## Cu₄Pt₅W(1 1 0) slab [P4/mmm], 7.8 Å slab
r2SCAN+SOC results
work function: 5.11 eV

## Na2Nb2Se3S [P3m1]
r2SCAN results
formation energy: -1.25 eV per atom

## germanium monophosphide [R3̄m], atomically thin sheet, thickness of 4 layers
MS1 results
ionization potential: 5.03 eV

## Fe₈Hf₃In₂Zr₃ [Cm]
HSEsol results
volume: 14.7 Å³ per atom

## CdI2-type calcium diiodide, atomically thin sheet, thickness of 2 layers
LDA results
electron affinity: 3.23 eV

## Be₂MgSe₃ [Cc]
revTPSS results
calculated smallest direct gap: 3.009 eV

## Al₂Ca₃Si₂(1 0 0) slab [Immm], 10.2 Å slab
optPBE-vdW results
density of states within about 0.2 eV of the Fermi level: 0.787 states/eV per atom

## PdNi3 [R-3m]
LDA+SOC results
net magnetic moment: 0.52 μB per atom
measured: Ni0.75Pd0.25 (alloy, Fm-3m): saturation moment per atom 0.59 μB